At the r²SCAN level, Cl3 Li7 O2 [No. 139] (remark: without LO-TO splitting) shows a highest zone-center phonon of 610 cm-1. According to PBEsol, SiCN2 [Pmn21] (remark: without LO-TO splitting) has a highest zone-center phonon of 1159 cm-1. At the PBEsol level, F6 Hf1 Rb2 [No. 164] (remark: without LO-TO splitting) shows a highest zone-center phonon of 579 cm-1. At the PBEsol level, Ag1 Ca1 Ga3 [No. 119] (remark: without LO-TO splitting) shows a highest zone-center phonon of 238 cm-1. At the rVV10 level, LuH2Cl [R-3m] (remark: without LO-TO splitting) shows a highest zone-center phonon of 1335 cm-1. According to PBEsol, O4 V2 Zr1 [No. 74] (on the lattice of TiV2O4) (remark: without LO-TO splitting) has a highest zone-center phonon of 717 cm-1. At the r2SCAN+D3(BJ) level, As1 P1 Se8 Y2 [No. 5] (remark: without LO-TO splitting) shows a highest zone-center phonon of 444 cm-1. At the r²SCAN level, 2H-SiC [No. 186] (+1% uniaxial strain along [11-20]) (remark: without LO-TO splitting) shows a highest zone-center phonon of 844 cm-1. When unstrained SiC (3-layer polytype, F-43m) is measured, the highest zone-centre phonon is 795 cm⁻¹ (Raman). At the PET-OMAD-S (machine-learned potential) level, Bi4 Ir4 S1 Se3 [No. 146] (remark: without LO-TO splitting) shows a highest zone-center phonon of 309 cm-1. According to PBEsol, S3 Se1 Sn1 Zr1 [No. 12] (remark: without LO-TO splitting) has a highest zone-center phonon of 314 cm-1. At the GFN1-xTB (tight binding) level, 3R-MoSe2 [R3m] (-2% uniaxial strain along [11-20]) (remark: doubtful: it relaxed to a cell whose proportions differ from the given one's by over 8%; without LO-TO splitting) shows a highest zone-center phonon of 293 cm-1. As measured, MoSe2 (monolayer, P63/mmc) has a highest zone-centre phonon of 355.1 cm⁻¹ (monolayer, 4 K, near-resonant Raman). At the r²SCAN level, Al1 V2 [No. 63] (+2% biaxial strain in the (010) plane) (remark: without LO-TO splitting) shows a highest zone-center phonon of 387 cm-1. At the r²SCAN level, Br2 Cl1 In1 Mg1 [No. 123] (+2% uniaxial strain along [110]) (remark: without LO-TO splitting) shows a highest zone-center phonon of 330 cm-1. According to PBEsol, Au2 Nb2 V1 [No. 139] (remark: without LO-TO splitting) has a highest zone-center phonon of 274 cm-1. According to r²SCAN, Al1 Ta2 W2 [No. 139] (remark: without LO-TO splitting) has a highest zone-center phonon of 321 cm-1. According to PBEsol, Al1 Ga1 Sc6 Si4 [No. 12] (-0.8% biaxial strain in the (001) plane) (remark: without LO-TO splitting) has a highest zone-center phonon of 403 cm-1. At the LDA level, inverse Heusler Ti$_{2}$CoGa (remark: without LO-TO splitting) shows a highest zone-center phonon of 278 cm-1. At the HSE06+D3(BJ) level, Cl1 H1 S1 Zr1 [No. 160] (-2.4% uniaxial strain along [1-100]) (remark: without LO-TO splitting) shows a highest zone-center phonon of 1512 cm-1. At the PBEsol+U level, LiZnPO4 [I-4] (remark: without LO-TO splitting) shows a highest zone-center phonon of 1000 cm-1. At the HSE06 level, B1 Ta1 [No. 63] (+0.8% biaxial strain in the (001) plane) (remark: without LO-TO splitting) shows a highest zone-center phonon of 620 cm-1. At the HSE06 level, Al2 Ba1 Ga1 Si1 [No. 107] (remark: without LO-TO splitting) shows a highest zone-center phonon of 318 cm-1. According to PET-OMat-S (machine-learned potential), Ga2 La1 Pd1 Si1 [No. 44] (remark: without LO-TO splitting) has a highest zone-center phonon of 310 cm-1. At the PBEsol level, Ca2 Cl5 Rb1 [No. 71] (remark: without LO-TO splitting) shows a highest zone-center phonon of 253 cm-1. At the MACE-MPA-0 (machine-learned potential) level, Ge4 Mg1 S1 Se4 [No. 160] (remark: without LO-TO splitting) shows a highest zone-center phonon of 244 cm-1. According to PET-OMAD-S (machine-learned potential), Mg1 Pb3 S5 Sn1 [No. 160] (-1.2% uniaxial strain along [0001]) (remark: without LO-TO splitting) has a highest zone-center phonon of 280 cm-1. At the LDA level, S2 Ti1 [No. 136] (at 6 GPa) (remark: without LO-TO splitting) shows a highest zone-center phonon of 456 cm-1. According to PET-MAD-S 1.6 (machine-learned potential), ordered Cs$_{0.4}$Li$_{0.6}$I [No. 12] (remark: without LO-TO splitting) has a highest zone-center phonon of 305 cm-1. At the r²SCAN level, Cd1 Mg1 O4 Zn2 [No. 25] (remark: without LO-TO splitting) shows a highest zone-center phonon of 563 cm-1. According to GFN1-xTB (tight binding), ordered Sn$_{0.25}$Si$_{0.75}$ [No. 164] (on the lattice of GeSi3) (remark: without LO-TO splitting) has a highest zone-center phonon of 520 cm-1. At the PBEsol level, Al1 C2 N2 Ti3 [No. 156] (remark: without LO-TO splitting) shows a highest zone-center phonon of 678 cm-1. At the r²SCAN level, Cs1 F6 Ge1 Li1 [No. 149] (-3% biaxial strain in the (0001) plane) (remark: without LO-TO splitting) shows a highest zone-center phonon of 622 cm-1. At the PET-OMAD-S (machine-learned potential) level, FeB-type HfSi (at 5 GPa) (remark: without LO-TO splitting) shows a highest zone-center phonon of 422 cm-1.